First-principles data

- copper tin phosphide CuSn4P3 [P-6m2, hexagonal], at 1 GPa: LAK DOS near EF (about ±0.2 eV) 0.415 states/eV per atom
- magnesium cadmium zinc oxide MgCdZnO3 [P3m1, trigonal], ε_biax = +1% in the (0001) plane: PBE+D3(BJ) theoretical electronic band gap 0.15 eV
- B2 AuMn: AM05 net magnetic moment μ 0.00 Bohr magnetons per atom
- SiGe2C [P-6m2]: PBE (remark: doubtful: differences from other cells or methods may come from unequal k-meshes, smearings or other settings; without LO-TO splitting) maximum zone-center phonon frequency (no LO-TO splitting) 814 cm⁻¹
- cadmium tin nitride CdSnN2 [P-4m2, tetragonal]: revPBE (remark: doubtful: it includes the strain energy of another functional's geometry) enthalpy of formation 0.39 eV atom⁻¹
- lead tin sulfide PbSn4S5 [I4/mmm, tetragonal]: PBEsol bulk modulus K 61 GPa
- ordered WSe1.5Te0.5 [P3m1, trigonal], ε_[11-20] = -2%, uniaxial: GLLB-SC theoretical minimum direct band gap 1.615 eV
- 18H-SiC [P3m1, trigonal], ε_biax = +2% in the (11-20) plane: PET-MAD-S 1.6 (machine-learned potential) volume per atom 10.7 Å3/atom; vs observed: unstrained SiC (R3m): volume = 10.33 Å³/atom (diffraction)